When rock-salt ZrC in Fm$\bar{3}$m, cubic is calculated with PET-OMAD-S (machine-learned potential), the bulk modulus B$_{0}$ is 230 GPa. Experimentally, it has a bulk modulus of 206 GPa (298 K).
We ran HSE on TaAuAl in P6$_{3}$/mmc, hexagonal and found that its C$_{33}$ is 293.5 GPa, its C$_{44}$ is 82.69 GPa, its Poisson's ratio from the Hill-averaged bulk and shear moduli is 0.304, its longitudinal wave speed c$_{L}$ in a polycrystal is 4.649 km/s, its v$_{t}$ (polycrystal) is 2.468 km/s and its Debye temperature from elastic constants is 322.3 K.
When In$_{2}$MnMgF$_{6}$ in Fm$\bar{3}$m, cubic is calculated with MACE-MPA-0 (machine-learned potential) (remark: without LO-TO splitting), the highest phonon wavenumber at q = 0 (without LO–TO splitting) is 408 cm⁻¹.
We ran DSH on CaCN$_{2}$ in R$\bar{3}$m, rhombohedral and found that its calculated E$_{g}$ is 6.09 eV.
We ran PET-OMat-S (machine-learned potential) on Au$_{3}$In$_{2}$Sn in R32, rhombohedral (remark: without LO-TO splitting) and found that its highest phonon wavenumber at q = 0 (without LO–TO splitting) is 141 cm⁻¹.
When Ba$_{2}$CuS$_{3}$ in Immm, orthorhombic is calculated with PBEsol+DMFT, the calculated E$_{g}$ is 0.00 eV.
We ran PET-MAD-S 1.6 (machine-learned potential) on HfIr in P4/mmm, tetragonal and found that its mean atomic volume is 17.3 Å³ per atom.
We ran PET-OMat-S (machine-learned potential) on MgAs2 in P21/m and found that its E$_{form}$ is -0.18 eV/atom.
When WMoPtAl$_{9}$ in P312, trigonal is calculated with MACE-MPA-0 (machine-learned potential), the VRH shear modulus G is 69.74 GPa, the aggregate Young's modulus Y (VRH) is 181.5 GPa, the C$_{11}$ is 226.6 GPa, the C$_{12}$ is 113.3 GPa, the C$_{13}$ is 99.21 GPa and the C$_{33}$ is 301.4 GPa.
We ran PET-OMat-S (machine-learned potential) on In$_{2}$SnS in I$\bar{4}$2d, tetragonal ((001)-plane biaxial strain: +1.5%, cell clamped out of plane) and found that its lowest optical-branch frequency at the BZ center (negative for an imaginary mode) is 37.22 cm⁻¹.
We ran HSE06+D3(BJ) on AsBr4Sb3Te4 in Cm and found that its bulk modulus B$_{0}$ is 25 GPa.
When HfFe$_{2}$Sn in Fm$\bar{3}$m, cubic is calculated with HSE, the mean atomic volume is 14.5 Å³ per atom.
When La$_{2}$Ni$_{2}$GeSi in P$\bar{6}$m2, hexagonal is calculated with PET-OMat-S (machine-learned potential) (remark: without LO-TO splitting), the highest phonon wavenumber at q = 0 (without LO–TO splitting) is 294 cm⁻¹.
When BTe in Fmm2, orthorhombic is calculated with r2SCANh, the calculated smallest valence-to-conduction band gap at the same k-point is 3.262 eV.
We ran rSCAN on B3AlNSb3 in R3m (remark: doubtful: it includes the strain energy of another functional's geometry) and found that its E$_{form}$ is 0.64 eV/atom.
We ran LDA on ScSbSe$_{3}$ in P2$_{1}$/m, monoclinic (remark: doubtful: it relaxed to a cell whose proportions differ from the given one's by over 8%) and found that its orientationally averaged effective hole mass (harmonic average) is 0.430 m_0.
We ran GGA-PBEsol on ScInW$_{2}$O$_{8}$ in P$\bar{3}$m1, trigonal (pressure: 2 GPa) and found that its lowest optical-branch frequency at the BZ center (negative for an imaginary mode) is 15.14 cm⁻¹, its ε$_{∞}$ (isotropic average) is 3.838, its polarization-averaged long-wavelength refractive index is 1.959 and its birefringence (n$_{e}$ − n$_{o}$) is -0.102.
We ran GGA-PBEsol on WTaGe2Si2 in Cm and found that its lowest optical-branch frequency at the BZ center (negative for an imaginary mode) is 134.9 cm⁻¹, its electron-phonon interaction constant lambda is 0.235 and its mean free path l$_{e}$ of conduction electrons at 300 K is 12.62 nm.
We ran GGA-PBEsol on orthorhombic perovskite BaTiO$_{3}$ (+1.5% shear, axes [001] and [010]) (remark: without LO-TO splitting) and found that its highest phonon wavenumber at q = 0 (without LO–TO splitting) is 521 cm⁻¹. Experiment gives unstrained BaTiO3 (Amm2) a highest zone-centre phonon of 532 cm⁻¹ (Raman scattering).
When AsSe$_{2}$S$_{3}$F in P1, triclinic is calculated with PET-MAD-S 1.6+D3(BJ) (machine-learned potential), the lowest optical-branch frequency at the BZ center (negative for an imaginary mode) is 23.74 cm⁻¹.
When Hf2TiRh9 in P-3m1 is calculated with HSE, the mean atomic volume is 14.5 Å³ per atom.
When VPt$_{2}$Al in Fm$\bar{3}$m, cubic is calculated with GGA-PBEsol (remark: doubtful: the cell is unstable against strain in DFT), the C$_{11}$ is 152.0 GPa, the C$_{12}$ is 239.7 GPa and the C$_{44}$ is 64.45 GPa.
When ScAgSe$_{2}$ in P2/m, monoclinic is calculated with vdW-DF2, the calculated E$_{g}$ is 1.03 eV.
When TiNi$_{2}$Ga in P4/mmm, tetragonal is calculated with r²SCAN, the D$_{calc}$ is 7.664 g/cm3, the avg. NN distance r$_{NN}$ is 2.544 Å, the unit cell dimension a is 3.020 Å, the cell length c is 5.581 Å and the Ti-site bond length averaged over the 12 nearest neighbours is 2.660 Å.